Calculations on Cd4HgTe5 (R3m) ((0001)-plane biaxial strain: +0.8%) with GGA-PBEsol yield an E_strained − E_unstrained of 0.850 meV/atom and a half-trace of the in-plane stress tensor (compression negative) of 0.576 GPa.

Experimentally, unstrained TiO2 (P42/mnm) has a = 4.59, c = 2.96 Å (powder, X-ray diffraction). Experimentally, unstrained TiO2 (rutile, P42/mnm) has a density of 4.23 g/cm³. Calculations on rutile TiO2 (P42/mnm) (-1.5% axial strain in the [001] direction) with GGA-PBEsol yield a lattice parameter a of 4.615 Å, a unit-cell edge length c of 2.895 Å, a calculated density of 4.303 g/cc, an average distance from each atom to its closest neighbor of 1.931 Å, a shortest O nearest-neighbour distance of 1.931 Å and a maximum distance from O to its first-shell neighbors of 1.985 Å.